{"formula": "ZrI₂Br", "sg": "Amm2", "xc": "HSEsol", "theoretical band gap [eV]": 0.82}
{"formula": "BaFe₂(PO₄)₂", "sg": "R3̄", "measured": "optical gap = 1.5 eV (optical spectroscopy)", "xc": "r2SCAN+U", "theoretical band gap [eV]": 2.71}
{"formula": "NaLi2Cl3", "sg": "P21/c", "xc": "DFT-PBEsol", "theoretical band gap [eV]": 4.98}
{"formula": "Lu₄Ta₂O₁₁", "sg": "P2", "xc": "DFT-PBE", "theoretical band gap [eV]": 2.74}
{"formula": "AgCu₂O₄", "sg": "Pnnm", "xc": "DFT-PBE", "theoretical band gap [eV]": 0.00}
{"formula": "cesium magnesium chloride (CsMgCl₃)", "sg": "P6₃/mmc", "measured": "band gap = 8.5 eV", "xc": "GW (G0W0 from r2SCAN)", "theoretical band gap [eV]": 8.58}
{"formula": "TlAl₃Te₅", "sg": "Cm", "xc": "DFT-HSE06", "theoretical band gap [eV]": 1.13}
{"formula": "silica (SiO₂)", "sg": "Cc", "measured": "SiO2 (phase not stated): band gap = 9.0 eV (300 K)", "xc": "DFT-r2SCAN", "theoretical band gap [eV]": 6.35}